| crystal | symmetry | case | theory | result | experiment |
|---|---|---|---|---|---|
| Mo3Ni2O8 | No. 186 | compare: mixture | PBEsol against the same mixture | formation energy with respect to competing phases (PBEsol) -25 meV atom⁻¹ | - |
| Ni8Os6Be15 | Fm-3m | - | DFT (r2SCAN) | ΔH_f -0.34 eV/atom | - |
| LiB3O5 | No. 20 | - | DD-r²SCANH | computed energy band gap 8.80 eV | LiB3O5 (Pna21): band gap 7.78 eV (298 K, direct) |
| SnSrXe2F6 | No. 225 | - | DFT (r2SCAN) | computed minimum direct band gap 4.83 eV | - |
| CsSb4O6I | No. 191 | - | hybrid DFT (HSE06) | computed energy band gap 3.29 eV | - |
| AlCrSi | No. 153 | - | DFT (r2SCAN) | largest atomic magnetic moment 1.13 Bohr magnetons; J_s 0.30 T; magnitude of the spin polarisation P at the Fermi energy 93 %; ferromagnetic stabilization energy relative to the lowest competing magnetic order 1 meV per magnetic atom | - |
| TlIF6 | No. 146 | - | DFT (r2SCAN) | V/N 18.0 Å^3/atom | - |
| BiSiTe3 | No. 148 | - | r²SCAN+D4 | computed energy band gap 1.09 eV | band gap 0.25 eV (infrared absorption edge) |
| MnCu2F6 | No. 14 | - | PBE+U | magnetization M 0.00 μ_B/atom | - |
| GdLuCu2Se4 | P2/m | - | r²SCAN+rVV10 | V/N 22.6 Å^3/atom | - |
| alpha-ZnP2O6 | C2/c | - | DFT (r2SCAN) | magnetization M 0.00 μ_B/atom | - |
| BiLa3Se3 | No. 221 | - | r²SCAN+rVV10 | V/N 34.6 Å^3/atom | - |